Crystal	Space group	System	Method	Remark	Result	lab value
K$_{2}$Tc$_{3}$Se$_{6}$	C2/c	hydrogen interstitial defect	the study of a defect (r2SCAN, against HSE06's band edges)	-	mid-gap defect formation energy in the most favourable chemical-potential limit 1.21 eV; ΔE$_{form}$(H_i, q = +1) at the VBM 0.41 eV	-
5% CdTe-alloyed ZnTe:P (N_P = 10^19.3 cm⁻³, T$_{growth}$ = 1000 °C, anion share = 0.4)	-	-	HSE (33% exact exchange) defect energies in mass action	-	log₁₀ of the valence-band hole concentration in cm⁻³ 19.30; log10 of the compensating charge density in cm⁻³ 16.68; dopant supersaturation -0.0408 eV	-
KBaAs	F$\bar{4}$3m	-	r2SCAN	-	formation energy from the elements -0.97 eV/atom	-
H|Ge5Si1|H at −1% strain with 5×10¹² holes per cm²	-	-	VASP (PBE, rigid bands)	-	Stark contribution to the band-gap shift -7 meV; gate electrode voltage 0.112 V; capacitive equivalent thickness 1.92 nm	-
PbCuAsS3	Pmn21	-	r2SCAN+rVV10	-	DOS effective mass of electrons m$_{de}$ 0.83 m₀; effective electron mass m$_{n}$* in the direction of lowest mass 0.31 m₀; effective electron mass m$_{n}$* in the direction of largest mass 1.89 m₀; vertical energy gap from the conduction band edge to the next band up 0.19 eV; DOS effective mass m$_{d}$* for holes 1.22 m₀; m$_{h}$* along the lightest direction 0.42 m₀	-
ZrBi	Cmcm	-	r2SCAN	-	density 9.83 g cm⁻³; energy relative to competing phases -50 meV per atom; cohesive energy 4.46 eV/atom; density of states at the Fermi energy 0.62 per eV per atom	-
Ca$_{2}$SiO$_{4}$	P2$_{1}$/c	-	r2SCAN	-	cell volume per atom 12.3 Å3/atom	volume 14.02 Å³/atom (298 K, diffraction)
CsCl-type CsH	Pm$\bar{3}$m	-	r2SCAN	-	formation energy from the elements -0.25 eV/atom	CsH (cubic, Fm-3m): formation enthalpy -50 kJ/mol, or -0.259 eV/atom
NaNi3O6	Cmcm	-	r2SCAN+U	the magnetic order is undecided	largest atom-resolved magnetic moment 0.93 μ_B; saturation magnetization 0.00 T; FM stabilisation energy against the most favourable competing order 0.0 meV per magnetic atom	-
epsilon-Mg$_{2}$(PO$_{4}$)(OH)	-	-	r2SCAN	-	total magnetic moment per atom 0.00 Bohr magnetons per atom	-
Ge7Sn on GaAs at +0.7% strain, cation first	-	-	PBEsol	-	magnitude of ε$_{barrier}$ 1.44 %	-
threefold-coordinated oxygen vacancy adjacent to Nb and La in HfO$_{2}$ at Δμ(O) = −4 eV	-	-	VASP (PBEsol, Makov-Payne)	-	thermal depth of the first trapped electron 1.78 eV; structural relaxation energy associated with the first electron 0.903 eV; optical ionization energy of the first trapped electron 2.68 eV; effective correlation energy U 0.453 eV; binding energy 1.08 eV	-
La$_{3}$Cu$_{4}$Ge$_{4}$	Immm	-	r2SCAN	-	total magnetic moment per atom 0.00 Bohr magnetons per atom	-
HfPd$_{2}$Ag	I4/mmm	-	r2SCAN	-	total magnetic moment per atom 0.00 Bohr magnetons per atom	-
+1% strained H-Si-CH$_{2}$-Si-F dimer structure	-	-	Quantum ESPRESSO (PBE, equivalent core)	-	Si 2p core-level shift of the left atom 0.46 eV; Si 2p chemical shift for the right-hand atom 1.42 eV	-
NbFeAs	Pnma	-	r2SCAN+rVV10	-	cell volume per atom 14.2 Å3/atom	-